Computed values

When AgCu2Ni in F-43m is calculated with LDA (VWN), the calculated band gap Eg is 0.00 eV.

Experiment gives BaSnO3 (Pm-3m) a band gap of 3.1 eV (perovskite). When cubic BaSnO3 in Pm-3m is calculated with SCAN, the calculated band gap Eg is 1.46 eV.

When an atomically thin sheet of Bi2S3 (-1% biaxial strain in its plane) is calculated with PBEsol+D3(BJ), the calculated band gap Eg is 1.43 eV.

When monoclinic AlMo2W in P2/m (+1.6% biaxial strain in the (100) plane) is calculated with DFT (PBEsol), the calculated band gap Eg is 0.00 eV.

We ran DFT-LDA on tetragonal ordered Ge0.2Si0.8C in I-4m2 (-2.4% uniaxial strain along [110]) and found that its calculated band gap Eg is 1.06 eV.

We ran DFT (PBEsol) on orthorhombic O7SeZr4 in Pmm2 and found that its calculated band gap Eg is 1.16 eV.

Experimentally, unstrained Ru (P63/mmc) has a band gap of 0 eV (a metal, no gap). We ran rSCAN on hcp Ru in P63/mmc (+1.5% biaxial strain in the (0001) plane) and found that its calculated band gap Eg is 0.00 eV.

When monoclinic Mo3S4Se4W in Pm (+2% biaxial strain in the (001) plane) is calculated with GFN1-xTB (tight binding) (remark: doubtful: it relaxed to a cell whose proportions differ from the given one's by over 8%), the calculated band gap Eg is 0.55 eV.

When rhombohedral GaO6Sc3 in R3 (+1% biaxial strain in the (0001) plane, other dimensions held) is calculated with GW (G₀W₀@PBE), the calculated band gap Eg is 6.30 eV.

When orthorhombic Au2O3 in Fdd2 (+0.8% uniaxial strain along [001]) is calculated with AM05, the calculated band gap Eg is 0.73 eV.

When ScIn3O6 in R3 (+2% uniaxial strain along [11-20], other dimensions held) is calculated with DFT-LDA, the calculated band gap Eg is 2.12 eV.

Measurements on SZn (phase not stated) find a band gap of 3.68 eV (300 K, direct). We ran PBEsol0 on hexagonal SZn in P63/mmc and found that its calculated band gap Eg is 2.03 eV.

We ran r2SCAN meta-GGA on monoclinic Ge4SSeTe2 in Pm (Pm order with 33% unlike pairs) and found that its calculated band gap Eg is 0.59 eV.

We ran DFT (PBE) on trigonal Co5Ru in P-3m1 (-2.4% biaxial strain in the (0001) plane) and found that its calculated band gap Eg is 0.00 eV.

When hexagonal AuBiSr in P63/mmc (+0.5% biaxial strain in the (10-10) plane) is calculated with DFT (PBEsol), the calculated band gap Eg is 0.00 eV.

When Zr4CoHg in I422 is calculated with DFT (PBE), the calculated band gap Eg is 0.00 eV.

In the lab, MgTe (phase not stated) shows a band gap of 3.5 eV (approximate). When rock-salt MgTe is calculated with r2SCAN meta-GGA, the calculated band gap Eg is 0.99 eV.

Experiment gives WO3 (phase not stated) a band gap of 2.8 eV (indirect, approximate). When tetragonal WO3 in P4/ncc is calculated with r2SCAN meta-GGA, the calculated band gap Eg is 1.45 eV.

We ran PBE0@PBE on monoclinic Al2Ga2O8Si in C2/m and found that its calculated band gap Eg is 6.06 eV.

When tetragonal KLaO6TiZr in I-4 (-1.5% biaxial strain in the (001) plane) is calculated with HSE03, the calculated band gap Eg is 4.00 eV.

When O5Sr2W (Pna21) is measured, the band gap is 4.0 eV (powder, UV-vis diffuse reflectance). We ran HSE06@PBE on orthorhombic O5Sr2W in Pnma and found that its calculated band gap Eg is 4.55 eV.

When rhombohedral CCdTe2 in R3m is calculated with DFT-LDA, the calculated band gap Eg is 0.00 eV.

We ran HSE06@PBE on MgCd2ZnSe4 in Amm2 (-2.4% uniaxial strain along [100]) and found that its calculated band gap Eg is 1.90 eV.

We ran r2SCAN meta-GGA on tetragonal Fe2IrNi in P4/mmm and found that its calculated band gap Eg is 0.00 eV.